Simulation summary

| Formula | Space group | System | Functional | Result | measured |
|---|---|---|---|---|---|
| Hf3ZrO8 | Amm2 | neutral O vacancy (site 1 of 6), 24-atom cell, from the pure elements | MACE-MPA-0+D3(BJ) (machine-learned potential) | energy of formation 6.12 eV | - |
| Pb2TeO5 | C2/m | - | MACE-MPA-0 (machine-learned potential) | volume 18.8 Å³/atom | Pb2TeO5 (Cc): volume 14.62 Å³/atom (diffraction) |